First-principles data

C6H10Cl4N4Pt (P-1) by HSE06+D3 => lattice parameter a 7.067 Å, cell length b 7.200 Å, unit cell dimension c 7.295 Å, density 2.466 g/cm3, average nearest-neighbour interatomic distance 1.275 Å, d_min(Pt–first shell) 2.300 Å; vs measured: a = 7.022 Å (293 K, powder X-ray diffraction, on the paper's own axes)
Mg5S4Te (I-4) by DFT-r2SCAN => lattice parameter a 9.167 Å, unit cell dimension c 5.818 Å, density 2.563 g/cm3, average nearest-neighbour interatomic distance 2.483 Å
In4AlPAs4 (Cm), biaxial ε∥ = -1%, (001) plane by DFT-r2SCAN => lattice parameter a 13.88 Å, cell length b 4.177 Å, unit cell dimension c 10.37 Å, density 5.149 g/cm3, average nearest-neighbour interatomic distance 2.537 Å, d_min(P–first shell) 2.434 Å
AgScInAl (Pmmm), uniaxially strained by +0.75% along [010] by DFT-r2SCAN => lattice parameter a 4.282 Å, cell length b 4.241 Å, unit cell dimension c 4.277 Å, density 6.300 g/cm3, average nearest-neighbour interatomic distance 3.011 Å, d_min(Ag–first shell) 3.011 Å